Calculated properties

crystal  symmetry  system  expt.  method  remark  result
orthorhombic SZO  Pnma  -  -  PBEsol  -  electron effective mass 0.67 m_0
HfVO4  Pmc21  uniaxial [001] strain of +0.5%  -  LDA  -  lattice parameter a 3.812 Å; lattice parameter b 9.040 Å; c lattice constant 5.857 Å; ρ 4.829 g/cm^3; avg. NN distance rNN 1.855 Å; smallest first-neighbour distance of hafnium 1.906 Å
Sn3Bi2  P-3m1  -  -  PBEsol  without LO-TO splitting  highest phonon wavenumber at q = 0 (without LO–TO splitting) 106 1/cm
LaHg2  P6/mmm  -  -  r²SCAN  -  average DOS within approximately ±0.2 eV of the Fermi level 0.746 states/eV per atom; average electron speed at the Fermi level 5.004 10⁵ m/s
CsCu3S2  P-3m1  -  -  MS2  doubtful  electron effective mass 0.60 m_0
WTi3O8  C222  +3% (010) biaxial strain  -  PBEsol  -  maximum distance from O to its first-shell neighbors 2.079 Å; perpendicular strain ε⊥ along the (010) normal -4.511 %
MgZn2O3  Cmc21  -  -  PET-MAD-S 1.6 (machine-learned potential)  -  volume 11.8 Å3/atom
AgAuCuSn  P3m1  -1% (0001) biaxial strain  -  r²SCAN  doubtful  elastic strain energy 2.190 meV per atom
BaPbZrHfO6  I-4  -  -  PBEsol  doubtful  electron effective mass 0.46 m_0
GaLu3O6  Cm  -  -  MACE-MPA-0 (machine-learned potential)  -  lowest Γ-point phonon frequency excluding acoustic modes (imaginary reported as negative) 58.19 1/cm
FeNiTe2  P-3m1  -3% (10-10) biaxial strain  -  LDA  -  volume 16.5 Å3/atom
ZrVN2  R-3m  -  -  LDA  -  ΔHf -1.73 eV per atom
MoOs2Al  Fm-3m  -  -  r²SCAN+rVV10  without LO-TO splitting  highest phonon wavenumber at q = 0 (without LO–TO splitting) 325 1/cm
2H-cuprous aluminate  P63/mmc  -3.6% (0001) biaxial strain  -  rigid-ion Morse (force field)  -  elastic strain energy 33.98 meV per atom; mean in-plane stress (negative in compression) -16.61 GPa
SnSiO4  Cmmm  +0.8% (001) biaxial strain  -  PET-OMAD-S (machine-learned potential)  -  lowest Γ-point phonon frequency excluding acoustic modes (imaginary reported as negative) 142.4 1/cm
Al3PAs2  I-4m2  -  -  GFN1-xTB (tight binding)  -  shear modulus (VRH average) 31.24 GPa; E_Hill 81.30 GPa; elastic modulus C11 118.0 GPa; elastic modulus C12 32.10 GPa; elastic modulus C13 54.63 GPa; elastic modulus C33 95.24 GPa
ZrTiO4 (zirconium titanate)  Cmmm  +0.5% (001) biaxial strain  unstrained ZrTiO4 (alloy, Pbcn): band gap = 3.65 eV (diffuse reflectance at room temperature)  PBEsol+U  -  theoretical band gap 2.39 eV
Ta2Se5  I4/mmm  -  -  PBE  -  volume 40.0 Å3/atom
Cr2SbFeO6  R3  -  -  r²SCAN  -  largest atomic spin magnetic moment 3.790 Bohr magnetons
HfCl4 (hafnium tetrachloride)  P2/c  -  a = 6.327, b = 7.377, c = 6.2 Å (diffraction, on the paper's own axes), density = 3.9 g/cm³  PBE+D3(BJ)  -  lattice parameter a 6.323 Å; lattice parameter b 7.393 Å; c lattice constant 6.191 Å; ρ 3.878 g/cm^3; avg. NN distance rNN 2.385 Å; cell angle beta (conventional cell) 108.6 degrees
LiPF4  P-43m  -  -  GW (G0W0@PBE)  -  theoretical band gap 6.28 eV
rhombohedral iron trifluoride  -  -  ordered moment = 4.45 μB (rhombohedral, for Fe, neutron diffraction)  HSE03  -  largest atomic spin magnetic moment 4.130 Bohr magnetons
HfZrGe2O8  P-4m2  -  -  MACE-MPA-0 (machine-learned potential)  -  volume 12.8 Å3/atom
TaNb2C3  Immm  uniaxial [001] strain of -1.5%  -  PBEsol  -  average DOS within approximately ±0.2 eV of the Fermi level 0.329 states/eV per atom; elastic strain energy 4.032 meV per atom; tension-positive uniaxial stress -7.850 GPa
ZrMoO5  Pm  -  -  CHGNet 0.3.0+D3(BJ) (machine-learned potential)  without LO-TO splitting  highest phonon wavenumber at q = 0 (without LO–TO splitting) 854 1/cm
purple plague (AuAl2)  Fm-3m  at 20 GPa  -  PBEsol  -  average DOS within approximately ±0.2 eV of the Fermi level 0.281 states/eV per atom; average electron speed at the Fermi level 11.07 10⁵ m/s; Drude plasma energy ħω_p averaged over directions 7.916 eV; mean ρ0 × λ over crystal directions 9.452 10⁻¹⁶ Ω m²
WMoSTe3  Pmc21  +2% biaxial strain in the (001) plane  -  vdW-DF-cx  -  electron effective mass 0.63 m_0
RuIrGeSi  P4mm  -  -  SevenNet-l3i5 (machine-learned potential)  -  ΔHf -0.35 eV per atom
Au2PdIn3Sn6  Cm  -0.75% (100) biaxial strain  -  PBEsol  -  lattice parameter a 23.92 Å; lattice parameter b 4.313 Å; c lattice constant 5.761 Å; ρ 8.700 g/cm^3; avg. NN distance rNN 2.796 Å; smallest first-neighbour distance of gold 2.806 Å
CdAlInTe4  I-4  -  -  r²SCAN  -  ΔHf -0.55 eV per atom
MnMgSe2  R3m  -  -  PBEsol  not the ground state; doubtful: it includes the strain energy of another functional's geometry  ΔHf -0.70 eV per atom
Se  C2/m  -  -  PBE  -  average distance from the Se site to its 6 nearest neighbors 2.866 Å